Computed values

Compound	Space group	Case	Functional	Remark	Result	measured
Mg6 S1 Se4 Te1	P3m1, No. 156	-	DFT-PBEsol	-	mean electron mass 0.20 m_e	-
BeHgZnCdS4	Cm	-	DFT-HSE06	-	mean distance from the Be site to its 4 nearest neighbours 2.173 Å	-
Al6 Cu2 Ir1 Pt1	P3m1, No. 156	-	MACE-MPA-0 (machine-learned potential)	without LO-TO splitting	top optical phonon 364 cm-1	-
Ba1 Lu1 O8 P2	P-3m1, No. 164	at 4 gigapascals	HSE12s+SOC	-	theoretical band gap 0.00 eV	-
L10 TiAl	-	shear strain of +3% between the [110] and [001] directions	HSE03	-	density of states within about 0.2 eV of the Fermi level 0.612 states/eV per atom; mean Fermi velocity 4.992 10⁵ m/s; energy relative to the unstrained cell 5.731 meV/atom; shear stress 3.789 GPa	-
low-temperature orthorhombic La2CuO4	-	ε_biax = +2% in the (001) plane, all other strains zero	DFT-PBEsol	-	density of states within about 0.4 eV of the Fermi level 0.157 states/eV per atom; energy relative to the unstrained cell 10.06 meV/atom; mean in-plane stress, positive in tension 6.078 GPa	-
Fe2 Ni9 Sn1	P4/mmm, No. 123	-	mBEEF	-	density of states within about 0.4 eV of the Fermi level 0.576 states/eV per atom; spin polarisation near the Fermi level -51.71 %; largest spin moment on one atom 3.179 μB	-
Fe1 Si2 Ta2	P4/mbm, No. 127	at 4 gigapascals	PET-OMat-S (machine-learned potential)	-	volume 14.0 Å³/atom	-
N5 Si1 Zr4	R-3m, No. 166	-	DFT-r2SCAN	doubtful	density of states within about 0.2 eV of the Fermi level 0.357 states/eV per atom	-
ordered Mg0.5Zn0.5LaGe	Immm, No. 71	-	SOGGA	-	density of states within about 0.2 eV of the Fermi level 0.554 states/eV per atom	-
RbLiWO4	P63	-	TM	-	theoretical smallest direct gap 4.638 eV	-
C1 Ga2 Mo2	P6_3/mmc, No. 194	uniaxial strain ε = -1.6% along [0001]	optPBE-vdW	-	theoretical band gap 0.00 eV	unstrained C1 Ga2 Mo2 (P63/mmc): band gap 0 eV (metallic, no gap)
Ni3Ga	I4/mmm	+0.75% uniaxial strain along [110]	DFT-r2SCAN	doubtful: the average over energy may be far from the value at the Fermi level itself, and can even change the other way	density of states within about 0.2 eV of the Fermi level 1.298 states/eV per atom	-
ordered Ba0.5Sr0.5ZnSn	P-3m1, No. 164	ε_biax = -2.4% in the (0001) plane, all other strains zero	DFT-r2SCAN	-	theoretical band gap 0.00 eV	-
Fe2 Mn1 Ni1	P4/mmm, No. 123	ε_biax = -0.8% in the (001) plane	DFT-r2SCAN	-	net moment 2.46 μB/atom	-
A15 Nb3Pt	Pm-3n, No. 223	-	TPSS	-	volume 17.4 Å³/atom	volume 17.16 Å³/atom (diffraction)
B3 BeTe	-	ε_biax = +0.8% in the (111) plane	DFT-r2SCAN	-	volume 22.9 Å³/atom	-
As4 Ga2 Mg1 Si1	Ama2, No. 40	-	DFT-HSE06	-	theoretical band gap 0.78 eV	-
Ca3 In2 O6	I4/mmm, No. 139	at 12 gigapascals	RS-DDH	-	theoretical smallest direct gap 4.443 eV; median energy of the optical transitions 10.46 eV	-
Ni2 Se3	Cmcm, No. 63	-	r²SCAN+rVV10	-	density 5.808 g/cm³; mean distance to the nearest neighbour 2.307 Å; lattice constant a 5.911 Å; lattice constant b 12.82 Å; lattice constant c 5.347 Å; mean distance from the Ni site to its 4 nearest neighbours 2.326 Å	-
La2CuAu3Sn4	P-4m2	+1.6% biaxial strain in the (110) plane	MACE-MPA-0 (machine-learned potential)	-	energy relative to the unstrained cell 3.831 meV/atom; mean in-plane stress, positive in tension 1.563 GPa	-
Nb1 Se2	P6_3mc, No. 186	-	MACE-MPA-0 (machine-learned potential)	doubtful: it includes the strain energy of another functional's geometry	energy of formation -0.86 eV/atom	-
Al1 Nb4	Fmmm, No. 69	-	DFT-r2SCAN	-	density of states within about 0.2 eV of the Fermi level 0.912 states/eV per atom	-
Pb4 Se2 Sn1 Te3	R3m, No. 160	-	GFN1-xTB (tight binding)	-	volume 27.5 Å³/atom	-
ordered Na2CuI2.5Cl0.5	C2/m, No. 12	-	DFT-PBEsol	-	mean electron mass 0.24 m_e	-
Au1 F6 Rb1	R-3m, No. 166	-	PET-MAD-S 1.6 (machine-learned potential)	-	lowest optical phonon at the zone centre (negative if imaginary) -75.00 cm⁻¹	-
orthorhombic KAlO2	-	ε_biax = +0.8% in the (001) plane	DFT-r2SCAN	-	mean electron mass 0.43 m_e	-
Co5 Mn1 Zn6	Cmmm, No. 65	-	PET-OMat-S (machine-learned potential)	-	volume 12.2 Å³/atom	-
Co1 S5 Sb3 Se3	Cm, No. 8	-	r²SCAN+rVV10	doubtful: the cells may differ in a second way, such as a distortion that only some of them made, so their differences needn't come from the stated change	volume 23.0 Å³/atom	-
ordered Mg0.2Hg0.4Zn0.4S	C222_1, No. 20	-	DFT-r2SCAN	-	hole mass (harmonic mean over directions) 0.417 m_e	-
Al1 In6 P7	R3m, No. 160	-	DFT-r2SCAN	-	volume 24.9 Å³/atom	-
Bi2 O6 Pd1 Sr1	R3, No. 146	-	vdW-DF2	doubtful	hole mass (harmonic mean over directions) 6.929 m_e	-